Computed values

At the PET-OMAD-S (machine-learned potential) level, ScTaP₂ (P4/mmm) shows a volume per atom of 16.5 Å^3/atom.
At the PBEsol0 level, RuAgF₆ (R-3) (-2.4% [0001] uniaxial strain) shows a magnetic moment per atom of 0.38 Bohr magnetons per atom.
At the rSCAN level, ZrPtS4 (P2/m) (+1% uniaxial strain along [001]) shows a computed bandgap energy of 0.92 eV.
According to DFT-PBEsol, Zr₂CoNi (Amm2) (-3% [001] uniaxial strain) has an electronic density of states near the Fermi level (within about 0.2 eV) of 0.791 states/eV per atom, a Fermi-surface average of vF of 3.222 10⁵ m/s, a strain energy of 2.996 meV atom⁻¹ and a uniaxial tensile stress (negative in compression) of -2.197 GPa.
At the DFT-HSE06 level, BaAgIn₆ (P4/mmm) shows an electronic density of states near the Fermi level (within about 0.2 eV) of 0.226 states/eV per atom.
According to PBEsol+SOC, MoCuO₄ (Cmmm) has a computed bandgap energy of 0.00 eV.
At the DFT-r2SCAN level, Pd₄AuIn (C2/m) (under biaxial strain of +0.8% in the (001) plane) shows a lattice parameter along the a axis of 9.003 angstrom, a b lattice parameter of 3.982 angstrom, a lattice parameter c of 5.735 angstrom, a ρ_calc of 12.61 g/cc, a mean NN distance of 2.825 angstrom and a shortest In–X distance (X in the first shell) of 2.826 angstrom.
At the r2SCANh level, Sr3SiO (Imma) (+1% biaxial strain in the (100) plane) shows a computed bandgap energy of 0.77 eV. When Sr3SiO (Pnma) is measured, the optical gap is 0.84 eV (from a Tauc plot for a direct gap, at room temperature, by diffuse reflectance, on a pressed powder).
At the DFT-HSE06 level, CoPd₂Zn (P4mm) (under biaxial strain of +0.75% in the (001) plane) shows a computed bandgap energy of 0.00 eV.
According to SevenNet-l3i5+D3(BJ) (machine-learned potential), GaAsO₄ (C222₁) has a ΔHf of -1.48 eV per atom. Experiment gives GaAsO4 (P3121) a formation enthalpy of -240.6 kcal/mol (298 K).
According to r2SCAN+D3(BJ), Ti₂N₂BrI (Pmm2) has a ΔHf of -1.62 eV per atom.
At the DFT-HSE06 level, BaNb₇O₉ (P4/mmm) shows a ΔHf of -2.40 eV per atom.
According to DFT-PBEsol, Ca5Se4Te (I4/m) has a directionally averaged hole effective mass (harmonic mean) of 0.371 m_0.
According to OFR2, SrNiIrSn₂ (P4/nmm) (remark: doubtful: it includes the strain energy of another functional's geometry) has a ΔHf of -0.46 eV per atom.
At the DFT-r2SCAN level, Cu₅Ir (P4/mmm) shows an electronic density of states near the Fermi level (within about 0.2 eV) of 0.612 states/eV per atom.
According to DFT-HSE06, AuAg (I4₁/amd) (optimized from an orthorhombic Fddd starting geometry) has a volume per atom of 17.6 Å^3/atom.
According to DFT-r2SCAN, Zn₃CdGa₂N₂O₄ (P1) (+1.5% [100] uniaxial strain, lateral dimensions fixed) has a mean NN distance of 1.951 angstrom, a shortest N–X distance (X in the first shell) of 1.888 angstrom and a distance from nitrogen to the furthest atom in its first coordination sphere of 2.185 angstrom.
At the DFT-r2SCAN level, W₂Mn₄GeSi (P4/mmm) shows an elastic stiffness coefficient c33 of 499.6 GPa, an elastic stiffness coefficient c44 of 110.2 GPa, a ν (Hill average) of 0.296, an isotropic aggregate VP of 6.199 km s⁻¹, a polycrystalline transverse sound velocity of 3.336 km s⁻¹ and a Debye temperature derived from elastic moduli of 480.9 K.
According to DFT (LDA), AgSn (Pm-3m) has an electronic density of states near the Fermi level (within about 0.2 eV) of 0.350 states/eV per atom and a Fermi-surface average of vF of 12.47 10⁵ m/s.
According to DFT-r2SCAN, Au6Sn5 (C2/c) (-0.75% biaxial strain in the (001) plane) has a distance from tin to the furthest atom in its first coordination sphere of 3.155 angstrom and an εzz (z normal to the (001) plane) of -0.639 %.
At the PET-MAD-S 1.6 (machine-learned potential) level, Cd₂Hg₂S₃Se (Pm) (under biaxial strain of -0.75% in the (010) plane) shows a volume per atom of 26.4 Å^3/atom.
At the DFT-r2SCAN level, Ga₂CO (R-3m) shows a computed bandgap energy of 0.00 eV.
At the DFT-PBEsol level, PdNiSn (P4/nmm) shows a min. optical phonon freq. at Γ (imag. as negative) of 52.53 cm⁻¹.
According to mBEEF, YScGa₆ (P4/mmm) has an electronic density of states near the Fermi level (within about 0.2 eV) of 0.394 states/eV per atom.
According to HSE06+D3, CS₁₄ (R-3m) (at p = 0.5 GPa) has a computed bandgap energy of 3.57 eV.
At the SevenNet-0 (machine-learned potential) level, BaIr₂Ga₅ (Immm) (same cell size and shape as BaNi₂Ga₅) shows a bulk modulus K of 76 GPa.
According to r2SCAN+D4, Cs₂UO₂Cl₄ (C2/m) (under biaxial strain of +2.25% in the (001) plane) has a low-frequency dielectric constant of 6.1.
At the DFT-PBEsol level, PdCu₁₅ (P-6m2) shows a min. optical phonon freq. at Γ (imag. as negative) of 74.31 cm⁻¹.
According to PET-OMat-S (machine-learned potential), VRuCoGa (P4mm) has a G_Hill of 84.33 GPa, a Hill-averaged Young's modulus of 221.2 GPa, an elastic stiffness coefficient c11 of 282.6 GPa, an elastic stiffness coefficient c12 of 159.7 GPa, an elastic stiffness coefficient c13 of 149.0 GPa and an elastic stiffness coefficient c33 of 279.4 GPa.
At the DFT-HSE06 level, Li₃TaO₄ (P-42₁m) shows a computed bandgap energy of 5.47 eV. Measurements on Li3TaO4 (alloy, Fm-3m) find a band gap of 4.65 eV.
At the DFT-PBEsol level, CaRuO₄ (I4₁/amd) shows a ΔHf of -1.65 eV per atom.
According to DFT-r2SCAN, MgIn₂N (P6₃/mmc) has a ΔHf of 0.07 eV per atom.